According to r2SCAN+D4, ordered LiCl₀.₈Br₀.₂ (space group No. 166) has a direction-averaged hole mass m_h (harmonic mean) of 0.861 mₑ.

According to PBEsol, CdTi₂Si (space group No. 123) has a density of 6.142 g/cm3 and an average distance from each atom to its closest neighbor of 2.821 angstrom.

According to PBE, a sheet of HfSnS4 has a valence band maximum below the vacuum level of 6.61 eV.

At the PBEsol level, ordered PdNiSi₀.₅Ge₁.₅ (space group No. 6) (remark: doubtful: it includes the strain energy of another functional's geometry) shows a formation enthalpy of -0.45 eV atom⁻¹.

According to MACE-MPA-0 (machine-learned potential), Ba2LaAg5O6 (space group C2/m) has a B_0 of 72 GPa.

At the RPBE level, Ga₂AlLi₂As (space group No. 156) (biaxially strained by +1.5% in the (101̄0) plane) shows an electronic DOS in a window of about ±0.2 eV centered on the Fermi energy of 0.195 states/eV per atom.

According to PBEsol, Fe7CoPdNi5 (space group P4mm) (-0.5% biaxial strain in the (001) plane) has an a-axis length of 2.502 angstrom, a length of lattice vector c of 24.80 angstrom, a density of 9.091 g/cm3, an average distance from each atom to its closest neighbor of 2.477 angstrom, a shortest bond length from Co to its first coordination sphere of 2.460 angstrom and a longest Co–neighbour distance in the first coordination sphere of 2.502 angstrom.

At the r2SCAN level, alpha-Sn (space group No. 227) shows an electronic DOS in a window of about ±0.2 eV centered on the Fermi energy of 0.030 states/eV per atom, a G_Hill of 24.87 GPa, a Hill Young's modulus E_H of 62.67 GPa, a C11 of 67.24 GPa, a C12 of 31.67 GPa and a C44 of 31.13 GPa. When it is measured, the C11 is 69 GPa (inelastic neutron scattering), the C12 is 33 GPa (inelastic neutron scattering data) and the C44 is 36.2 GPa (gray tin). When Sn (I41/amd) is measured, the Young's modulus is 44.3 GPa (298 K, commercially pure). When Sn (tetragonal, I41/amd) is measured, the shear modulus is 18.4 GPa.